First-principles data

Cu3Au13 in Amm2 / r2SCAN meta-GGA / energy of formation: -0.01 eV/atom
Nb9Mo7 in Pm-3m / r2SCAN meta-GGA / resistivity at 300 K of a square wire 8 nm wide in r2SCAN, with any correction for spin-orbit coupling: 15.2 μΩ cm / Drude lifetime of the electrons at 300 K in r2SCAN, with any correction for spin-orbit coupling: 13.7 fs / phonon-limited resistivity at 77 K by Ziman's formula in r2SCAN, with any correction for spin-orbit coupling: 0.71 μΩ cm / plasma energy in r2SCAN, with any correction for spin-orbit coupling: 7.93 eV / rise of the phonon-limited resistivity with temperature at 300 K in r2SCAN, with any correction for spin-orbit coupling: 0.374 % per K / ratio of the highest to the lowest resistivity by direction in r2SCAN, with any correction for spin-orbit coupling: 1.00
trigonal SrGe4O9 in P321 / HSE06 hybrid DFT / calculated band gap: 5.22 eV
rhombohedral Ce2SeF4 in R-3m / r²SCAN+D4 / volume: 16.3 Å³/atom
cubic MgZrPt4 in F-43m / r2SCAN meta-GGA / shear modulus: 75 GPa / Young's modulus: 201 GPa
monoclinic wolframite ScNbO4 / HSE06 hybrid DFT / calculated least direct gap: 5.16 eV / calculated band gap with spin-orbit coupling: 5.13 eV; vs lab value: band gap 4.8 eV (monoclinic wolframite-type, powder, UV-vis diffuse reflectance), optical gap 4.8 eV (from a fit with excitons, not a Tauc plot, at room temperature, by diffuse reflectance, on a powder)
monoclinic MnAuSe4 in P2/m / Meep, on r²SCAN / wire-grid extinction ratio at 365 nm: 22.7 dB / wire-grid transmittance at 365 nm: 66 %
CuMg2AlSe4 in I-42m / r²SCAN+rVV10 / largest acousto-optic figure of merit for longitudinal sound: 1.60 10⁻¹⁵ s³/kg / largest Brillouin figure n⁷p²/ρv: 76.9 10⁻⁹ m² s/kg / change of the mean refractive index with pressure: 1.19 10⁻³ per GPa / largest stress-optic coefficient: 19.98 per TPa
rhombohedral Ba4SrO5 in R-3m / r²SCANh / static permittivity: 39.2
tetragonal Cd5TeS4 in I-4 / HSE06 hybrid DFT / energy of formation: -0.72 eV/atom
monoclinic Cu2CdSiTe3S in Cm / r2SCAN meta-GGA / density: 5.55 g/cm³ / energy above competing phases: 49 meV/atom / cohesive energy: 3.22 eV/atom
trigonal InGeSe3 in P-31m / r²SCAN with the gap of HSE06, with independent particles / highest principal refractive index at 1550 nm: 2.87
trigonal Ge2Te3 in P-31m / r²SCAN+rVV10 / energy of formation: -0.04 eV/atom
tetragonal NdScGe in I4/mmm / r2SCAN meta-GGA / width of the hyperbolic range of photon energy: 0.00 eV / chroma C*: 4 / lightness L*: 74 / redness a*: 3 / yellowness b*: 2 / least plasma energy over polarisations: 1.48 eV
AgPN2 in I-42d, (100) surface / r2SCAN meta-GGA / surface energy: 1.64 J/m2
cubic Ba2ZnTeO6 in Fm-3m / r2SCAN meta-GGA / energy of formation: -2.22 eV/atom